{"compound": "cubic TiIrCoIn", "space_group": "No. 216", "method": "SevenNet-l3i5 (machine-learned potential)", "volume [Å³/atom]": 15.3}
{"compound": "LiNbO3-type magnesium titanium trioxide", "method": "rigid-ion Morse (force field)", "bulk modulus [GPa]": 195, "observed": "MgTiO3 (R-3): bulk modulus 161 GPa (single crystal, high-pressure single-crystal X-ray diffraction)"}